Computed values

## MnPd$_{5}$ in Amm2, no. 38, -1.5% uniaxial strain along [100]
DFT (PBEsol) results
a: 4.403 Å
lattice parameter b: 8.224 Å
cell parameter along the c axis: 4.763 Å
ρ$_{calc}$: 11.30 g cm⁻³
nearest-neighbor distance averaged over all atoms: 2.708 Å
minimum first-shell distance around Pd: 2.704 Å

## ScAlSi2 in P-3m1
DFT (r2SCAN) results
a: 4.039 Å
cell parameter along the c axis: 10.09 Å
ρ$_{calc}$: 2.986 g cm⁻³
nearest-neighbor distance averaged over all atoms: 2.520 Å

## LaMn7O12 in Im-3, at 4 GPa
DFT (r2SCAN) results
a: 7.415 Å
ρ$_{calc}$: 5.828 g cm⁻³
nearest-neighbor distance averaged over all atoms: 1.976 Å
minimum first-shell distance around La: 2.639 Å
distance from lanthanum to the furthest atom in its first coordination sphere: 2.639 Å
volumetric change: -1.856 %

## Hg$_{3}$WN$_{4}$ in I$\bar{4}$2m, no. 121, +1% uniaxial strain along [001]
DFT (r2SCAN) results
a: 5.072 Å
cell parameter along the c axis: 10.08 Å
ρ$_{calc}$: 10.78 g cm⁻³
nearest-neighbor distance averaged over all atoms: 2.044 Å
minimum first-shell distance around N: 1.882 Å
mean transverse normal strain: -0.411 %

## RbSr$_{2}$BiO$_{5}$ in Immm, no. 71
hybrid DFT (HSE06) results
a: 4.229 Å
lattice parameter b: 6.330 Å
cell parameter along the c axis: 11.57 Å
ρ$_{calc}$: 5.893 g cm⁻³
nearest-neighbor distance averaged over all atoms: 2.286 Å

## ZnCd$_{2}$Sn$_{3}$O$_{6}$ in P4mm, no. 99, at 2 GPa
rev-vdW-DF2 results
a: 3.985 Å
cell parameter along the c axis: 12.14 Å
ρ$_{calc}$: 6.392 g cm⁻³
nearest-neighbor distance averaged over all atoms: 2.183 Å
minimum first-shell distance around Sn: 2.228 Å
distance from tin to the furthest atom in its first coordination sphere: 2.337 Å

## Lu3ScHfN4 in Cm
DFT (r2SCAN) results
a: 10.37 Å
lattice parameter b: 4.703 Å
cell parameter along the c axis: 7.322 Å
ρ$_{calc}$: 10.52 g cm⁻³
nearest-neighbor distance averaged over all atoms: 2.227 Å
cell angle beta (conventional cell): 134.7 °

## CrRh in Pmma, no. 51
DFT (r2SCAN) results
a: 4.150 Å
lattice parameter b: 2.641 Å
cell parameter along the c axis: 4.585 Å
ρ$_{calc}$: 10.24 g cm⁻³
nearest-neighbor distance averaged over all atoms: 2.548 Å
d$_{min}$(Rh–any atom): 2.556 Å

## SnGeSi$_{4}$N$_{8}$ in Pm, no. 6, -1% uniaxial strain along [100]
DFT (r2SCAN) results
a: 7.744 Å
lattice parameter b: 3.016 Å
cell parameter along the c axis: 7.913 Å
ρ$_{calc}$: 4.266 g cm⁻³
nearest-neighbor distance averaged over all atoms: 1.756 Å
minimum first-shell distance around Sn: 1.942 Å

## ilmenite-type CuVO3 in R-3, +4.5% uniaxial strain along [0001]
DFT (r2SCAN) results
a: 4.888 Å
cell parameter along the c axis: 14.70 Å
ρ$_{calc}$: 5.325 g cm⁻³
nearest-neighbor distance averaged over all atoms: 1.831 Å
minimum first-shell distance around O: 1.775 Å
distance from oxygen to the furthest atom in its first coordination sphere: 2.278 Å

## Ta2B in I4/mcm, +1.5% biaxial strain in the (001) plane
DFT (r2SCAN) results
a: 5.877 Å
cell parameter along the c axis: 4.822 Å
ρ$_{calc}$: 14.86 g cm⁻³
nearest-neighbor distance averaged over all atoms: 2.471 Å
minimum first-shell distance around B: 2.411 Å
distance from boron to the furthest atom in its first coordination sphere: 2.500 Å
experimental value: unstrained Ta2B (I4/mcm): density = 15.16 g/cm³ (X-ray); unstrained Ta2B (tetragonal, I4/mcm): a = 5.778 Å

## chalcopyrite-type zinc tin antimonide
DFT (r2SCAN) results
a: 6.311 Å
cell parameter along the c axis: 12.67 Å
ρ$_{calc}$: 5.627 g cm⁻³
nearest-neighbor distance averaged over all atoms: 2.693 Å
minimum first-shell distance around Sn: 2.834 Å
distance from tin to the furthest atom in its first coordination sphere: 2.834 Å
experimental value: a = 6.273, c = 12.546 Å (chalcopyrite, 298 K), density = 5.752 g/cm³ (chalcopyrite, X-ray)

## alpha-Bi$_{2}$SeO$_{5}$ in Aem2, no. 39
r2SCAN+D3(BJ) results
a: 11.36 Å
lattice parameter b: 16.27 Å
cell parameter along the c axis: 5.480 Å
ρ$_{calc}$: 7.567 g cm⁻³
nearest-neighbor distance averaged over all atoms: 1.928 Å
minimum first-shell distance around Se: 1.696 Å
experimental value: a = 11.425, b = 16.244, c = 5.487 Å (293 K, diffraction, on the paper's own axes)

## C$_{46}$H$_{26}$Br$_{6}$N$_{8}$O$_{12}$ in P$\bar{1}$, no. 2
rVV10 results
a: 9.959 Å
lattice parameter b: 10.10 Å
cell parameter along the c axis: 12.02 Å
ρ$_{calc}$: 2.035 g cm⁻³
nearest-neighbor distance averaged over all atoms: 1.223 Å
minimum first-shell distance around N: 1.066 Å

## Cd$_{2}$HgZnS$_{4}$ in Cm, no. 8
hybrid DFT (HSE06) results
a: 13.57 Å
lattice parameter b: 4.076 Å
cell parameter along the c axis: 7.092 Å
ρ$_{calc}$: 5.320 g cm⁻³
nearest-neighbor distance averaged over all atoms: 2.450 Å
cell angle beta (conventional cell): 99.82 °

## IrCo8 in I4/mmm, at 8 GPa
DFT (PBEsol) results
a: 7.377 Å
cell parameter along the c axis: 3.477 Å
ρ$_{calc}$: 11.65 g cm⁻³
nearest-neighbor distance averaged over all atoms: 2.402 Å
minimum first-shell distance around Co: 2.388 Å
distance from cobalt to the furthest atom in its first coordination sphere: 2.526 Å